[DFT-r2SCAN] Mg2Hg2SeTe3 (P3m1): average volume per atom = 33.2 Å³/atom
[DFT-r2SCAN] BaIr2Cu (R3m), -1.2% biaxial strain in the (0001) plane: density of states within about 0.2 eV of the Fermi energy = 0.985 states/eV per atom, average v_F = 2.619 10⁵ m/s, strain energy E_s = 7.771 meV per atom, mean in-plane stress (negative in compression) = -4.680 GPa
[DFT-r2SCAN] Ca6HfSe7S (No. 107): ρ_calc = 4.146 g/cm3, average nearest-neighbor distance = 2.804 angstrom, lattice parameter along the a axis = 8.266 angstrom, unit cell dimension c = 11.77 angstrom, mean separation ⟨d⟩ between sulfur and its 5 closest neighbors = 2.840 angstrom, mean separation ⟨d⟩ between selenium and its 5 closest neighbors = 2.908 angstrom
[DFT-r2SCAN] Ag6Zn (No. 12): frequency of the lowest Γ-point optical mode (negative values denote imaginary frequencies) = 63.69 1/cm
[TPSS] NbMoCN (R3m), at 2.5 GPa: calculated band gap = 0.00 eV
[DFT-r2SCAN] Cs2NaTa3O9 (P-3m1): calculated band gap = 2.44 eV
[r2SCAN+SOC] PbGe3Si (No. 44): density of states within about 0.2 eV of the Fermi energy = 0.064 states/eV per atom
[DFT-PBEsol] Sc2In2AlN5 (No. 12): bulk modulus B_0 = 201 GPa
[rVV10+SOC] Cu2CrBr6 (No. 148), lattice fixed to that of Cu2MoBr6: net magnetic moment μ = 0.23 μ_B/atom
[PBE0] Ca2SrBr6 (No. 189): calculated band gap = 5.74 eV
[DFT (LDA)] Sr2Cu (No. 139), lattice fixed to that of Sr2Au: calculated band gap = 0.00 eV
[vdW-DF3-opt2] Nb3Sc2Zn (No. 123): density of states within about 0.2 eV of the Fermi energy = 1.058 states/eV per atom
[TM] VIrGa (I4mm): enthalpy of formation = -0.46 eV/atom
[HSE06+D3] Be2F3I (No. 8) (remark: doubtful: two programs disagree under rVV10): lattice parameter along the a axis = 11.65 angstrom, unit cell dimension c = 4.771 angstrom
[r2SCAN+D3(BJ)] rhombohedral tungsten disulphide, strained +2.25% in shear between [11-20] and [0001] (remark: without LO-TO splitting): highest phonon wavenumber at q = 0 (without LO–TO splitting) = 439 1/cm; vs expt.: WS2 (P63/mmc): highest zone-centre phonon = 438 cm⁻¹ (at 300 K, by infrared reflectance, on a pressed pellet)
[DFT-HSE06] orthorhombic AgCNS: enthalpy of formation = 0.20 eV/atom; vs expt.: AgCNS (C2/c): formation enthalpy = 88 kJ/mol, or 0.228 eV/atom (298 K)
[DFT-PBEsol] NaErPoTe (R-3m) (remark: not the ground state): density of states within about 0.2 eV of the Fermi energy = 1.794 states/eV per atom, spin polarisation in the vicinity of the Fermi level = -84.40 %, largest single-site spin moment (m_max) = 2.586 μ_B
[PET-MAD-S 1.6 (machine-learned potential)] NiPtPd8Bi2 (No. 12), pressure: 6 GPa: average volume per atom = 15.6 Å³/atom
[DFT (LDA)] MgAg2SnTe4 (No. 82): enthalpy of formation = -0.18 eV/atom
[PET-MAD-S 1.6+D3(BJ) (machine-learned potential)] SrCaPBr (No. 160): shear modulus (VRH average) = 21.30 GPa, E_Hill = 53.26 GPa, elastic tensor component C11 = 69.37 GPa, elastic tensor component C12 = 21.95 GPa, elastic tensor component C13 = 22.36 GPa, elastic tensor component C33 = 50.94 GPa
[MACE-MPA-0 (machine-learned potential)] Ga2In2TeS3Se2 (No. 1): average volume per atom = 28.6 Å³/atom
[DFT (LDA)] Hf2ZrSeTe5 (No. 156): average volume per atom = 26.7 Å³/atom
[DFT-r2SCAN] TaMoN2 (No. 174): ρ_ph(300 K) in the ab plane = 130.9 μΩ cm, c-axis electron-phonon resistivity at 300 K = 43.07 μΩ cm, e-ph coupling constant = 0.873, electronic MFP λ_e (T = 300 K) = 2.169 nm
[DFT (LDA)] TiTaWAl (No. 216): frequency of the lowest Γ-point optical mode (negative values denote imaginary frequencies) = 147.9 1/cm